Calculated properties

At the DFT-PBEsol level, Y6BiO12 (R-3) shows an electronic density of states near the Fermi level (within about 0.4 eV) of 0.577 states/eV per atom. According to DFT-r2SCAN, a neutral hydrogen interstitial (Hᵢ) in La₂Ir₃RhGe₄ (#115) (supercell of 30 atoms) has a displacement d_max of the most displaced host atom of 0.064 Å. At the r2SCAN+SOC level, the (101) surface plane of Sc₆C₂Bi₃ (#139) (8.7 Å slab) shows a work function Φ of 3.15 eV. At the DFT-PBEsol level, CuGaSnSiO₆ (#146) shows a formation energy from the elements of -1.79 eV per atom. According to DFT-r2SCAN, barium-site strontium (Sr_Ba) in BaSn₂Ge₂ (#139) (1-in-5 replacement) has a substitution energy E_sub of 0.55 eV. According to DFT-r2SCAN, Mo₁₂Co₃Ir (#202) has a formation energy from the elements of 0.05 eV per atom. According to DFT-r2SCAN, a (100)-cut slab of Pd₄Au₅ (roughly 8 Å in thickness, corresponding to a {110} face of the cubic parent) has an electronic density of states near the Fermi level (within about 0.2 eV) of 0.757 states/eV per atom. According to vdW-DF-C09, a (112̄0)-cut slab of LiZrSe₂ (≈11 Å thick, Se → S substitution at the outermost Se sites) has a work function Φ of 3.93 eV. According to DFT-HSE06, Co2Ni3Cu2 (Cm) (remark: doubtful) has a formation energy from the elements of -0.04 eV per atom. Experiment gives undoped In3PAs2 (alloy, F-43m) a band gap of 0.7 eV (0 K, transmission edge and photoluminescence). At the DFT-r2SCAN level, a neutral indium monovacancy (V_In) (site 2 of 3) in In₃PAs₂ (#4) (supercell of 24 atoms) shows a theoretical widest gap in the density of states around EF of 0.512 eV and a theoretical gap between the highest occupied and lowest unoccupied levels of 0.000 eV. According to DFT-r2SCAN, CaLa3Pt2 (Pmc21) has a Debye temperature ΘD from the average sound velocity of 151.1 K. At the HSE06+D3(BJ) level, oxygen-site hydrogen (H_O) (site 3 of 4) in SrBi₂O₄ (#12) (1-in-16 replacement) (remark: doubtful: it includes the strain energy of another functional's geometry) shows a substitution energy E_sub of 4.32 eV. According to DFT-r2SCAN, B₂AlIn₅Sb₄As₄ (#44) has a mean bond length at the In site for 4-fold coordination of 2.721 Å. According to DFT (LDA), a sheet of Mg2Al2S2Se3 has a CBM depth below vacuum of 3.30 eV. According to DFT-PBEsol, neutral antisite gallium on the arsenic sublattice (Ga_As) in Ga₄N₂PAs (#6) (supercell of 32 atoms) has an electronic density of states near the Fermi level (within about 0.4 eV) of 0.115 states/eV per atom. At the DFT-HSE06 level, a neutral nitrogen monovacancy (V_N) (site 2 of 3) in Ca₂LaTaN₄ (#31) (supercell of 32 atoms) shows a theoretical widest gap in the density of states around EF of 1.093 eV, a theoretical gap between the highest occupied and lowest unoccupied levels of 0.648 eV, a net μ_spin per cell of 1 μB and a largest local magnetic moment (spin contribution) of 0.089 μB. At the WC level, the (100) surface of RuB2 (Pmmn) (7.1 Å film) shows an electronic density of states near the Fermi level (within about 0.2 eV) of 0.320 states/eV per atom. According to DFT-r2SCAN, the (001) surface of Pd3AuSn (C2/c) (4.6 Å film) has a mean nearest-neighbour distance of 2.723 Å, a slab thickness between the outermost nuclei of 2.608 Å and a smallest interatomic separation of 2.700 Å. According to revTPSS, a neutral oxygen monovacancy (V_O) (6-fold site) in hexagonal Pm₂O₃ (30-atom host supercell, O-rich regime) (remark: doubtful: it includes the strain energy of another functional's geometry) has a formation energy E_f of 6.15 eV. According to r2SCAN+SOC, the (10-10) surface of Ti4Nb3Pt2 (P-3m1) (7.7 Å film) has an electronic density of states near the Fermi level (within about 0.2 eV) of 0.865 states/eV per atom. According to DFT-PBEsol, the (100) surface plane of MgZn₂SSe₂ (#119) (6.0 Å slab) has a CBM depth below vacuum of 3.66 eV. According to HLE17, the (101̄0) surface plane of Mg₃PdGa₂Al₃ (#189) (11.9 Å slab) has an electronic density of states near the Fermi level (within about 0.2 eV) of 0.365 states/eV per atom. According to DFT-PBEsol, a neutral indium monovacancy (V_In) (site 3 of 3) in Ag₂In (#187) (supercell of 48 atoms) (remark: doubtful) has an electronic density of states near the Fermi level (within about 0.4 eV) of 0.249 states/eV per atom. At the DFT-PBEsol level, the (100) surface of Rh4CoNi5 (C2/m) (12.8 Å film) shows a work function Φ of 4.79 eV.